Crystal	Space group	Case	Theory	Remark	Result	measured
Pb₂TiZr	Pmma	ε_[100] = +1%, uniaxial	revPBE+SOC	-	D(E) averaged from about 0.2 eV below to about 0.2 eV above EF 0.511 states/eV per atom	-
Ti₃Se₄Te₂	P3̄m1	-	PBE+D3(BJ)	-	ΔEf -0.98 eV atom⁻¹	-
IrRu₅	P6̄m2	-	TPSS	-	theoretical energy band gap 0.00 eV	-
mackinawite (FeS)	P4/nmm	-	rVV10	-	D(E) averaged from about 0.2 eV below to about 0.2 eV above EF 0.534 states/eV per atom; Fermi-surface average of vF 3.064 10⁵ m/s; VRH shear modulus G 28.73 GPa; aggregate Young's modulus Y (VRH) 73.07 GPa; single-crystal elastic constant C11 153.7 GPa; single-crystal elastic constant C12 92.36 GPa	-
zinc-blende GaP	-	-	DFT-PBEsol	-	V/N 20.1 Å³ per atom	volume 20.24 Å³/atom (diffraction)
Sn₃GeSi₂N₈	C2	-	PET-OMAD-S (machine-learned potential)	without LO-TO splitting	highest optical phonon frequency at Γ 903 cm-1	-
rock-salt VN	Fm-3m	-	DFT-PBEsol	-	V/N 8.5 Å³ per atom	volume 8.77 Å³/atom (diffraction)
SnHfGe₄Si₂O₁₆	Cm	under biaxial strain of -1% in the (100) plane	DFT-r2SCAN	-	theoretical energy band gap 3.09 eV	-
NiPtMnFe₃	P4mm	under biaxial strain of -2.25% in the (001) plane	DFT-PBEsol	doubtful	cell parameter a 2.502 angstrom; c-axis length 10.85 angstrom; ρ 11.65 g/cc; ⟨dNN⟩ 2.470 angstrom; distance from nickel to the closest atom in its first coordination shell 2.477 angstrom; maximum first-shell bond length around nickel 2.502 angstrom	-
C14 Al₂Hf	P6₃/mmc	under biaxial strain of +1.6% in the (0001) plane	PET-MAD-S 1.6 (machine-learned potential)	-	strain energy per atom 6.843 meV atom⁻¹; average in-plane stress (tensile positive) 3.912 GPa	-
NbP	F4̄3m	-	revPBE	doubtful: it includes the strain energy of another functional's geometry	ΔE relative to I41md 915.7 meV atom⁻¹	-
ZrHfO₄	P4̄m2	ε_[001] = +2%, uniaxial	HSE06@PBE	-	theoretical energy band gap 6.33 eV	-
Bi₂PbTe₄	I4̄m2	-	PET-OMat-S (machine-learned potential)	-	ΔEf -0.16 eV atom⁻¹	Bi2PbTe4 (R-3m): formation enthalpy -168.5 kJ/mol (298 K)
TiWO₄	Cmmm	ε_[001] = +2.4%, uniaxial	PET-OMat-S (machine-learned potential)	doubtful: it relaxed to a cell whose proportions differ from the given one's by over 8%	strain energy per atom 5.020 meV atom⁻¹; tension-positive uniaxial stress 5.735 GPa	-
K₂Se	Fm3̄m	lattice parameters set to K₂S values	DFT (LDA)	-	frequency of the lowest Γ-point optical mode (negative values denote imaginary frequencies) 146.8 cm-1; direction-averaged optical dielectric constant 3.474	-
In₈AuCuMn₂	P422	ε_[110] = -1%, uniaxial	DFT-PBE	-	magnetic moment per atom 0.02 μ_B/atom	-